{"formula": "Ti2GaN", "sg": "P63/mmc, hexagonal", "case": "+1.6% uniaxial strain along [1-100], other dimensions held", "xc": "hybrid DFT (HSE06)", "average DOS within approximately ±0.2 eV of the Fermi level [states/eV per atom]": 0.328, "E(ε) − E(0) [meV/atom]": 3.217, "tension-positive uniaxial stress [GPa]": 4.968}
{"formula": "Hf2ZrTiO8", "sg": "Pm, monoclinic", "xc": "DFT (PBEsol)", "average volume per atom [Å3/atom]": 19.6}
{"formula": "Sr4Cr3O10", "sg": "I4/mmm", "case": "+0.8% biaxial strain in the (001) plane", "xc": "DFT (r2SCAN)", "remark": "not the ground state", "average DOS within approximately ±0.4 eV of the Fermi level [states/eV per atom]": 0.435, "DOS spin polarization near EF [%]": 99.91, "maximum local spin moment [μ_B]": 2.094, "E(ε) − E(0) [meV/atom]": -1.387, "average in-plane stress (tensile positive) [GPa]": 1.249}
{"formula": "Bi2InSe4Cl", "sg": "C2/m, monoclinic", "xc": "DFT (r2SCAN)", "remark": "doubtful: it relaxed to a cell whose proportions differ from the given one's by over 8%", "G_Hill [GPa]": 15.90, "VRH Young's modulus [GPa]": 39.84, "ν_VRH": 0.253, "aggregate compressional wave velocity VP [km s⁻¹]": 2.699, "transverse acoustic velocity vT in polycrystalline form [km s⁻¹]": 1.552}
{"formula": "cubic CaSiO3 perovskite", "experiment": "CaSiO3 (pseudo-wollastonite): formation enthalpy -3.273 eV/atom", "xc": "WC", "formation energy from the elements [eV per atom]": -2.95}
{"formula": "Li2TeS4", "sg": "I-42m, tetragonal", "xc": "DFT-LDA", "average volume per atom [Å3/atom]": 21.9}
{"formula": "double perovskite Ca2CoTeO6", "case": "spins alternating (001) planes", "xc": "N12", "net magnetic moment μ [μB per atom]": 0.00}
{"formula": "TiGaH6", "sg": "R-3m, rhombohedral", "xc": "DFT (PBEsol)", "average DOS within approximately ±0.2 eV of the Fermi level [states/eV per atom]": 0.168, "G_Hill [GPa]": 60.55, "VRH Young's modulus [GPa]": 153.6, "ν_VRH": 0.268, "aggregate compressional wave velocity VP [km s⁻¹]": 6.863, "transverse acoustic velocity vT in polycrystalline form [km s⁻¹]": 3.863}
{"formula": "Mg4ZnS4Se", "sg": "P1, triclinic", "xc": "PET-OMat-S (machine-learned potential)", "average volume per atom [Å3/atom]": 23.2}
{"formula": "PtN2", "sg": "Pa-3, cubic", "case": "+1.6% biaxial strain in the (001) plane", "xc": "HISS", "remark": "doubtful", "electron effective mass m* [m_0]": 0.64}
{"formula": "TaMoCo5Pt", "sg": "P4/mmm, tetragonal", "xc": "DFT-LDA", "net magnetic moment μ [μB per atom]": 0.08}
{"formula": "BiAlH6", "sg": "Fm-3m, cubic", "xc": "TASK", "theoretical smallest direct gap [eV]": 2.744}
{"formula": "SrCu3InTe4", "sg": "Ama2", "xc": "SevenNet-l3i5 (machine-learned potential)", "G_Hill [GPa]": 12.98, "VRH Young's modulus [GPa]": 34.87, "ν_VRH": 0.344, "aggregate compressional wave velocity VP [km s⁻¹]": 3.036, "transverse acoustic velocity vT in polycrystalline form [km s⁻¹]": 1.482, "θD from elastic constants [K]": 162.8}
{"formula": "SnSb2O6", "sg": "C2/c, monoclinic", "xc": "r2SCAN+rVV10", "R(589 nm) [%]": 21.17, "refractive index n (λ = 589 nm)": 2.572, "k (589 nm)": 0.540, "refractive index n (λ = 193 nm)": 1.962, "k (193 nm)": 1.075}
{"formula": "VPtSe2Te2", "sg": "Cm, monoclinic", "case": "spins up-up-down", "xc": "HISS", "average DOS within approximately ±0.4 eV of the Fermi level [states/eV per atom]": 0.166, "DOS spin polarization near EF [%]": 5.68, "maximum local spin moment [μ_B]": 1.403, "relative energy (FM start = 0) [meV per V atom]": 32.19}
{"formula": "LaNi4Ag", "sg": "F-43m, cubic", "xc": "PET-OMat-S (machine-learned potential)", "lowest optical-branch frequency at the BZ center (negative for an imaginary mode) [cm^-1]": 98.96}
{"formula": "Ti5Cr3C2N2", "sg": "C2, monoclinic", "xc": "DFT (r2SCAN)", "remark": "doubtful", "average volume per atom [Å3/atom]": 12.2}
{"formula": "ScPt5Sb", "sg": "P4/mmm", "case": "+1.2% uniaxial strain along [100]", "xc": "OFR2", "average DOS within approximately ±0.2 eV of the Fermi level [states/eV per atom]": 0.163, "E(ε) − E(0) [meV/atom]": 1.210, "tension-positive uniaxial stress [GPa]": 1.937}
{"formula": "Ti2ZrGeO8", "sg": "I-42m, tetragonal", "case": "on the lattice of Hf2ZrGeO8", "xc": "revTPSS", "theoretical smallest direct gap [eV]": 2.510}
{"formula": "TiPdSi2", "sg": "P4/mmm, tetragonal", "case": "+2% biaxial strain in the (001) plane", "xc": "DFT-LDA", "average volume per atom [Å3/atom]": 13.8}
{"formula": "PbCd3S4", "sg": "Pm, monoclinic", "case": "+2.25% biaxial strain in the (001) plane", "xc": "DFT (r2SCAN)", "electron effective mass m* [m_0]": 0.31}
{"formula": "MgZn2SeTe2", "sg": "P3m1, trigonal", "xc": "TPSSh", "theoretical bandgap [eV]": 1.37}
{"formula": "Cd2GeS4", "sg": "I-42m", "xc": "DFT (r2SCAN)", "single-crystal elastic constant C13 [GPa]": 31.22, "single-crystal elastic constant C33 [GPa]": 43.62, "single-crystal elastic constant C44 [GPa]": 22.51, "ν_VRH": 0.319, "aggregate compressional wave velocity VP [km s⁻¹]": 3.674, "transverse acoustic velocity vT in polycrystalline form [km s⁻¹]": 1.893}
{"formula": "Mn4HgGaC2", "sg": "P-6m2, hexagonal", "case": "spins ferromagnetic", "xc": "WC", "average DOS within approximately ±0.2 eV of the Fermi level [states/eV per atom]": 0.539, "DOS spin polarization near EF [%]": -20.34, "maximum local spin moment [μ_B]": 2.057}
{"formula": "ZrAl6", "sg": "Fm-3m, cubic", "xc": "DFT (PBEsol)", "B0 [GPa]": 89}
{"formula": "LiNbS3", "sg": "Amm2", "xc": "DFT (PBEsol)", "formation energy from the elements [eV per atom]": -0.81}
{"formula": "PbCu2O3", "sg": "Pmmn", "xc": "MS0", "remark": "doubtful: it includes the strain energy of another functional's geometry", "formation energy from the elements [eV per atom]": -0.74}
{"formula": "Mo4AlGeC2", "sg": "P-6m2", "case": "-1.2% biaxial strain in the (10-10) plane", "xc": "DFT (r2SCAN)", "average DOS within approximately ±0.2 eV of the Fermi level [states/eV per atom]": 0.531, "E(ε) − E(0) [meV/atom]": 4.651, "average in-plane stress (tensile positive) [GPa]": -4.813}
{"formula": "WAg", "sg": "Pm-3m, cubic", "case": "at 12 GPa", "xc": "DFT (r2SCAN)", "remark": "without LO-TO splitting", "highest optical phonon frequency at Γ [cm^-1]": 177}
{"formula": "NbAs", "sg": "Pnma, orthorhombic", "experiment": "NbAs (I41md): band gap 0 eV (a metal, no gap)", "xc": "hybrid DFT (HSE06)", "theoretical bandgap [eV]": 0.00}
{"formula": "Sr2VGeO6", "sg": "Fm-3m, cubic", "xc": "BLYP", "average DOS within approximately ±0.2 eV of the Fermi level [states/eV per atom]": 0.440, "DOS spin polarization near EF [%]": 100, "maximum local spin moment [μ_B]": 0.981}
{"formula": "MgV2O2F8", "sg": "C2/m", "xc": "DFT-LDA", "average volume per atom [Å3/atom]": 12.9}